KLiN2H4S2O6 (P21): calculated and measured properties

Volume. Calculations give 11.68 Å³/atom with DFT (r2SCAN). Experiment gives 11.78 Å³/atom (diffraction).